When Cd substituting for Al in IrCuAl4 (I422) (1 in 16) is calculated with LAK (remark: doubtful: it includes the strain energy of another functional's geometry), the substitution energy E_sub is 1.09 eV.
We ran DFT (LDA) on an antimony-for-silicon substitution (Sb_Si) (next to 3 Ge and 1 Si) in Sn4GeSi3 (R3m) (+1% biaxial strain in the (0001) plane, 1/12 doping) (remark: doubtful) and found that its DOS near EF (about ±0.4 eV) is 0.218 states/eV per atom.
When the (001) surface of MnP-type CrP (Pnma) (11.9 Å film) is calculated with DFT (PBE) (remark: doubtful), the E_surf is 2.28 J m⁻².
We ran DFT (PBEsol) on the (110) surface of ZrTiSi4 (F222) (8.5-Å-thick slab) and found that its DOS near EF (about ±0.2 eV) is 0.627 states/eV per atom.
When the (100) surface of Al3PAs2 (I-4m2) (7.9-Å-thick slab) is calculated with PBE+D3 (remark: doubtful: it includes the strain energy of another functional's geometry), the E_surf is 0.93 J m⁻².
When InGa5Al2P8 (I-4) is calculated with HSE06@PBE, the calculated energy band gap is 2.28 eV.
When an arsenic-for-sulfur substitution (As_S) in NbSeSBr2 (C2/m) (1 out of 6) is calculated with HSE06@PBE, the calculated HOMO-LUMO energy gap ΔEHL is 0.980 eV, the net spin magnetisation per cell is 1 Bohr magnetons and the largest single-site spin moment (m_max) is 0.305 Bohr magnetons.
We ran Stillinger-Weber (force field) on Cd2Hg2SeTe3 (P3m1) and found that its softest optical mode frequency at q = 0 (negative if unstable) is 31.45 cm⁻¹.
When Co substituting for Ru in TaRuSb (F-43m) (1 in 8) is calculated with DFT (PBEsol) (remark: doubtful), the substitution energy E_sub is 0.79 eV.
When Cs substituting for K in elpasolite Rb2KGaF6 (Fm-3m) (1 in 4) is calculated with PBE0@PBE, the calculated maximum bandgap in the neighbourhood of the Fermi energy is 8.686 eV and the calculated HOMO-LUMO energy gap ΔEHL is 8.686 eV.
When the (11-20) surface of Sn2SeTe (R-3m) (6.5 Å film) is calculated with DFT (PBE), the work function Φ is 4.27 eV.
When PtPdGe2 (Pmn21) is calculated with DFT (PBE), the lattice constant a is 3.693 Å, the b-axis lattice constant is 5.817 Å, the cell parameter along the c axis is 6.235 Å, the ρ is 11.08 g/cm^3, the mean NN distance is 2.513 Å and the minimum distance between any two atoms is 2.507 Å.
We ran HSE06@PBE on the (010) surface of AgGaSSe (Cc) (12.3-Å-thick slab) and found that its calculated direct band gap is 2.343 eV. Experiment gives AgGaSSe (alloy, I-42d) a band gap of 2.33 eV (nanostructure, UV-vis absorption edge extrapolation).
We ran DFT (r2SCAN) on a neutral native gallium interstitial (Ga_i) in GaAl5N6 (Cm) (36 atoms per supercell) and found that its largest single-site spin moment (m_max) is 0.072 Bohr magnetons.
When HfTiO4 (P2/c) is calculated with DFT (PBE), the atomic volume is 13.0 Å³/atom.
We ran DFT (LDA) on a nanosheet of Hf3Zr2S10 (C2/m) (thickness 1 layer) and found that its CBM depth below vacuum is 5.48 eV.
When CdZn3S2Se2 (P3m1) is calculated with MACE-MPA-0+D3(BJ) (machine-learned potential), the Voigt–Reuss–Hill shear modulus is 21.74 GPa, the E_VRH is 58.48 GPa, the elastic stiffness constant C11 is 92.57 GPa, the elastic stiffness constant C12 is 49.56 GPa, the elastic stiffness constant C13 is 40.49 GPa and the elastic stiffness constant C33 is 120.7 GPa.
We ran DFT (r2SCAN) on AlCu (P-1) and found that its DOS near EF (about ±0.4 eV) is 0.205 states/eV per atom.
When LaSiGeNbO8 (I-4m2) is calculated with BLYP, the ΔH_mix relative to LaSi2NbO8 (I-4m2) and LaGe2NbO8 (I-4m2) is 11.90 meV atom⁻¹.
We ran DFT (PBEsol) on a (001) film of Au3Ag2 (about 7 Å thick ({110} on the underlying cubic axes)) and found that its lattice constant a is 2.854 Å, its b-axis lattice constant is 4.091 Å, its mean NN distance is 2.798 Å and its thickness excluding van der Waals radii is 5.587 Å.
When a sheet of Sb4AsTe4Br (Cm) (2 layers) is calculated with PBE+D3(BJ) (remark: doubtful), the VBM depth below vacuum is 5.18 eV.
When CuAlCr4S8 (F-43m) is calculated with DFT (PBE), the largest single-site spin moment (m_max) is 2.729 Bohr magnetons. In experiments on it, the ordered moment is 2.2 μB (for Cr, 2 K, powder neutron diffraction).
When the (100) surface of W2MoSi6 (C2/m) (5.9-Å-thick slab) is calculated with rev-vdW-DF2, the DOS near EF (about ±0.2 eV) is 0.453 states/eV per atom.
When the (001) surface of B11 TiCu (11.8-Å-thick slab) is calculated with DFT (PBE), the mean NN distance is 2.593 Å, the distance between the top and bottom atomic planes of the slab is 9.950 Å and the minimum distance between any two atoms is 2.563 Å.
We ran PET-OMat-S (machine-learned potential) on the (11-20) surface of VGe2Sb (R3m) (3.6-Å-thick slab) and found that its E_surf is 0.60 J m⁻².
When SnSi2Ge3 (P3m1) is calculated with DFT (PBEsol), the lattice constant a is 4.065 Å, the cell parameter along the c axis is 9.958 Å, the ρ is 4.578 g/cm^3, the mean NN distance is 2.439 Å and the shortest distance between non-H atoms is 2.342 Å.
When Pt5Au3Ag2 (P1) is calculated with DFT (r2SCAN) (remark: doubtful), the DOS near EF (about ±0.4 eV) is 0.654 states/eV per atom.
When the (010) surface of Cs3Rb3Cl3IBr2 (Cmm2) (8.7-Å-thick slab) is calculated with DFT (PBEsol), the CBM depth below vacuum is 1.28 eV.
When Sn substituting for Ga in InGaTe2 (R-3m) (1 in 7) is calculated with DFT (PBE), the DOS near EF (about ±0.4 eV) is 0.445 states/eV per atom.
We ran DFT (PBE) on the (100) surface of TiIrSi2 (P2_1/m) (9.2-Å-thick slab) (remark: doubtful: it includes the strain energy of another functional's geometry) and found that its E_surf is 0.99 J m⁻².
When a (10-10) film of ZnSe (about 10 Å thick, with Te for the outermost Se) is calculated with PBE0@PBE, the VBM depth below vacuum is 5.86 eV.
We ran DFT (PBEsol) on the (010) surface of HfPdSi (Pnma) (9.7-Å-thick slab) and found that its work function Φ is 4.49 eV.